First-principles data

r2SCAN+rVV10 gives tetragonal KAgAl$_{2}$Cl$_{8}$ [I$\bar{4}$, tetragonal] a volume of 24.8 Å³/atom.

PBEsol gives cubic MgPtSi [F$\bar{4}$3m, cubic] a volume of 17.3 Å³/atom.

r²SCAN gives orthorhombic LiGaO$_{2}$ [Pna2$_{1}$, orthorhombic] a volume of 10.7 Å³/atom. When it is measured, the volume is 10.75 Å³/atom (diffraction).

r²SCAN gives orthorhombic Li$_{2}$MgIn$_{3}$ [Pmma, orthorhombic] a volume of 20.7 Å³/atom.